niobium ditelluride in P6₃/mmc was studied in r2SCAN+rVV10, where its N(E) within ~0.2 eV of EF equals 0.880 states/eV per atom.
Na₂TaNbO₆ in Fm3̄m (at a pressure of 12 GPa) was studied in PET-MAD-S 1.6+D3(BJ) (machine-learned potential), where its lowest zone-centre optic mode frequency (negative when imaginary) equals -196.5 cm-1.
Li₂CSe₃ in P6₃/mcm was studied in DFT-PBE (remark: without LO-TO splitting), where its highest phonon wavenumber at q = 0 (without LO–TO splitting) equals 735 cm-1.
α-PbO2-type tin dioxide in Pbcn was studied in rigid-ion Morse (force field), where its GH equals 110.4 GPa, its Young's modulus (Voigt–Reuss–Hill average) equals 281.5 GPa, its relative energy (rutile phase = 0) equals 21.98 meV/atom, its Hill-averaged Poisson ratio equals 0.275, its isotropic aggregate VP equals 7.107 km s⁻¹ and its transverse elastic wave velocity in the polycrystal equals 3.960 km s⁻¹. Experimentally, SnO2 (P42/mnm) has a shear modulus of 101.8 GPa (single crystal, average of measured elastic constants), a Young's modulus of 263 GPa (298 K) and a Poisson's ratio of 0.291 (polycrystal, 293 K). Experimentally, SnO2 (rutile, P42/mnm) has a longitudinal speed of sound of 7.02 km/s and a transverse speed of sound of 3.75 km/s (polycrystal).
Li₂InAl in Fm3̄m was studied in PET-MAD-S 1.6 (machine-learned potential) (remark: without LO-TO splitting), where its highest phonon wavenumber at q = 0 (without LO–TO splitting) equals 350 cm-1.
Within DFT-PBE, Y₂Co₁₁Ni₆ in R3̄m is found to have an E_f of -0.15 eV per atom.
MnSbO₃ in C2/c (AFM, alternating (100) planes) was studied in DFT-PBE, where its volume equals 13.3 Å3/atom.
Within DFT (r2SCAN), defect chalcopyrite CdGa2Se4 in I-4 is found to have a me* of 0.17 m₀. Measurements on CdGa2Se4 (I-4) find an electron mass of 0.14 m_e (single crystal, 13 K, analysis of measured exciton spectra).
Within DFT-PBE, Pd3HgCd3Sn in Pm (-2% biaxial strain in the (100) plane) is found to have a unit-cell parameter a of 5.910 Å, a b lattice parameter of 4.404 Å, a c lattice constant of 5.950 Å, a density of 10.74 g/cc, a mean distance to the closest neighbouring atom of 2.766 Å and a distance from palladium to the closest atom in its first coordination shell of 2.726 Å.
Ba2FeNbO6 in P4/mmm (-2% biaxial strain in the (110) plane) was studied in DFT-PBEsol (remark: not the ground state), where its unit-cell parameter a equals 3.978 Å, its c lattice constant equals 8.096 Å, its density equals 6.734 g/cc, its mean distance to the closest neighbouring atom equals 2.126 Å, its distance from oxygen to the closest atom in its first coordination shell equals 1.953 Å and its maximum distance from O to its first-shell neighbors equals 2.095 Å.
NaMgVO₄ in Cmcm (uniaxially strained by +2% along [001]) was studied in DFT-PBEsol, where its unit-cell parameter a equals 5.590 Å, its b lattice parameter equals 8.733 Å, its c lattice constant equals 6.889 Å, its density equals 3.204 g/cc, its mean distance to the closest neighbouring atom equals 1.829 Å and its distance from vanadium to the closest atom in its first coordination shell equals 1.684 Å.
InGa₃PAs₃ in Pm (uniaxially strained by -1.5% along [010]) was studied in PBE0@PBE, where its calculated min. direct gap equals 1.587 eV.
Within MACE-MPA-0 (machine-learned potential), Ge5Sn in I-4m2 is found to have an E_f of 0.03 eV per atom.
Al₄PAs₃ in P3m1 (at the lattice parameters of Ga₄PAs₃) was studied in DFT-PBE, where its mean distance to the closest neighbouring atom equals 2.447 Å and its mean distance between the aluminum site and the 4 closest atoms equals 2.463 Å.
Sb₂Ga₂P₃Cl₃ in Pmm2 was studied in DFT-PBEsol, where its volume equals 22.6 Å3/atom.
Within CHGNet 0.3.0+D3(BJ) (machine-learned potential), In2O3 in Pbcn (-3.6% uniaxial strain along [001]) is found to have a strain energy of 6.789 meV/atom and a longitudinal stress in uniaxial tension (+) or compression (−) of -4.864 GPa.